DFT results

| Crystal | Symmetry | Method | Result | lab value |
|---|---|---|---|---|
| Hg2SO4 | P2/c | MS2 | average volume per atom 17.0 Å^3/atom | volume 16.59 Å³/atom (295 K, diffraction) |
| CsYHgSe3 | Cmcm | B3LYP | average volume per atom 34.4 Å^3/atom | volume 30.65 Å³/atom (153 K, diffraction) |
| AlNa3F6 | P2_1/c | DFT-PBE | average volume per atom 12.3 Å^3/atom | volume 11.74 Å³/atom (diffraction) |
| monoclinic WZnO4 | - | vdW-DF2 | average volume per atom 11.9 Å^3/atom | volume 11.03 Å³/atom (diffraction) |
| rock salt CaO | - | SCAN | transverse optical phonon frequency at the Γ point 287 1/cm | zone-centre TO phonon 300 cm⁻¹ (infrared) |
| BiTlS2 | R-3m | DFT-PBEsol | formation energy from the elements -0.43 eV per atom | - |
| cubic GeTe | Fm-3m | DFT-PBE | cell length a 6.014 Å | a = 6.009 Å (NaCl type, high-temperature cubic phase, above about 720 K) |
| CeVO4 | I41/amd | PBE0 | incompressibility 118 GPa | bulk modulus 112 GPa (powder, high-pressure XRD) |
| monoclinic Mo2FeBi3O12 | - | DFT-PBEsol | static k value 27.3 | - |
| PbCl2-type BaI2 | - | r2SCAN, corrected for spin-orbit coupling | computed bandgap 3.52 eV | - |
| L12 Al3Sc | - | rev-vdW-DF2 | formation energy from the elements -0.48 eV per atom | formation enthalpy -174 kJ/mol, or -0.451 eV/atom (L12 ordered cubic, 300 K) |
| PbCsI2Br | Pnma | r2SCAN-L | computed direct band gap 2.19 eV | - |